{"formula": "hexagonal NbB₂", "case": "+2% [0001] uniaxial strain", "xc": "LDA", "volume [Å³ per atom]": 9}
{"formula": "lanarkite (Pb₂SO₅)", "case": "+2% isotropic strain within the (001) plane", "xc": "r2SCAN", "energy relative to the unstrained cell [meV/atom]": 2.983, "mean in-plane stress, positive in tension [GPa]": 1.711}
{"formula": "cubic Zn₄SeS₃", "sg": "P4̄3m, #215", "xc": "PBEsol", "lowest optical phonon at the zone centre (negative if imaginary) [cm⁻¹]": 83.52, "mean electronic relative permittivity": 6.379, "long-wavelength refractive index (mean over directions)": 2.526, "birefringence (extraordinary less ordinary index)": 0.000}
{"formula": "Ba3SrSn4O12", "sg": "Pmm2", "xc": "MACE-MPA-0 (machine-learned potential)", "volume [Å³ per atom]": 14}
{"formula": "SnTiSe₄", "case": "atomically thin sheet", "xc": "r2SCAN", "remark": "doubtful", "density of states within about 0.2 eV of the Fermi level [states/eV per atom]": 0.179}
{"formula": "monoclinic Pt₄GeSi₃", "sg": "Pm, #6", "case": "-3.6% biaxial strain parallel to (100), zero out-of-plane strain", "xc": "r2SCAN", "density of states within about 0.2 eV of the Fermi level [states/eV per atom]": 0.227, "energy relative to the unstrained cell [meV/atom]": 59.23, "mean in-plane stress, positive in tension [GPa]": -18.62}
{"formula": "monoclinic SnNbS₄", "sg": "P2/m, #10", "case": "-0.75% [010] uniaxial strain", "xc": "PBE+D3(BJ)", "volume [Å³ per atom]": 21}
{"formula": "fluorite-type Al2Cu", "sg": "Fm-3m", "xc": "PBE", "formation energy [eV per atom]": -0.2, "measured": "Al2Cu (I4/mcm): formation enthalpy = -9.75 kcal/mol (298 K)"}
{"formula": "trigonal Hf₂SSe₃", "sg": "P3m1, #156", "xc": "LDA", "remark": "doubtful: the gap is so narrow that the bands may be crossed or inverted", "computed band gap [eV]": 0.1, "measured": "Hf2SSe3 (alloy, P-3m1): band gap = 1.35 eV (300 K, optical absorption edge)"}
{"formula": "tetragonal TiAl₂SrO₆", "sg": "P4/mmm, #123", "xc": "PBE", "computed smallest direct gap [eV]": 0.869}
{"formula": "rhombohedral PdCo", "sg": "R3̄m, #166", "xc": "PBEsol", "remark": "doubtful: the k-mesh, or the interpolation on it, may be too coarse", "magnetic moment [μB per atom]": 1.1, "measured": "PdCo (Fm-3m): saturation moment per atom = 1.16 μB (extrapolated to 0 K and infinite field, magnetic induction)"}
{"formula": "Ti3P2Te3", "sg": "P-62m", "xc": "PBE", "volume [Å³ per atom]": 20}
{"formula": "ZrTi3O8", "sg": "C2/m", "case": "+2% biaxial strain in the (001) plane, other dimensions held", "xc": "GFN1-xTB (tight binding)", "energy relative to the unstrained cell [meV/atom]": 8.029, "mean in-plane stress, positive in tension [GPa]": 6.361}
{"formula": "rhombohedral CaSrNCl", "sg": "R3m, #160", "case": "+2.4% isotropic strain within the (0001) plane", "xc": "PET-OMAD-S (machine-learned potential)", "energy relative to the unstrained cell [meV/atom]": 8.623, "mean in-plane stress, positive in tension [GPa]": 2.776}
{"formula": "tetragonal In₄P₂AsSb", "sg": "P4̄m2, #115", "case": "-0.75% isotropic strain within the (001) plane", "xc": "PBEsol", "lowest optical phonon at the zone centre (negative if imaginary) [cm⁻¹]": 38.99}
{"formula": "rock-salt LiCl", "sg": "Fm3̄m, #225", "xc": "PBE", "remark": "without LO-TO splitting", "highest zone-center phonon [cm⁻¹]": 169, "measured": "LiCl (Fm-3m): highest zone-centre phonon = 201 cm⁻¹ (film, far-infrared transmission)"}
{"formula": "monoclinic Ni₇PdGe₇Si", "sg": "Pm, #6", "case": "-0.8% isotropic strain within the (001) plane", "xc": "PBE", "density of states within about 0.4 eV of the Fermi level [states/eV per atom]": 0.350, "energy relative to the unstrained cell [meV/atom]": 1.352, "mean in-plane stress, positive in tension [GPa]": -1.792}
{"formula": "monoclinic K₅RbI₆", "sg": "C2/m, #12", "xc": "PBEsol", "bulk modulus [GPa]": 12}
{"formula": "Mg2SnSiO6", "sg": "R3", "case": "on the lattice of Mg2SnGeO6", "xc": "r2SCAN0", "computed smallest direct gap [eV]": 6.262}
{"formula": "orthorhombic Ge₂SSe", "sg": "Pmn2₁, #31", "case": "+1.6% isotropic strain within the (010) plane", "xc": "rev-vdW-DF2", "remark": "doubtful", "electron effective mass [electron masses]": 0.28}
{"formula": "InAl6P2Sb5", "sg": "R3m", "xc": "MACE-MPA-0 (machine-learned potential)", "lowest optical phonon at the zone centre (negative if imaginary) [cm⁻¹]": 25.39}
{"formula": "rhombohedral TiZrMn₂O₆", "sg": "R3, #146", "case": "+0.5% [11̄00] uniaxial strain", "xc": "PBEsol", "remark": "doubtful", "hole mass (harmonic mean over directions) [m_e]": 3.614}
{"formula": "rammelsbergite (NiAs₂)", "case": "+1.2% [010] uniaxial strain", "xc": "PBEsol", "volume [Å³ per atom]": 16, "measured": "unstrained NiAs2 (Pnnm): volume = 16.29 Å³/atom (diffraction)"}
{"formula": "GaBNP", "sg": "P3m1", "xc": "PBEsol", "lowest optical phonon at the zone centre (negative if imaginary) [cm⁻¹]": 153.7}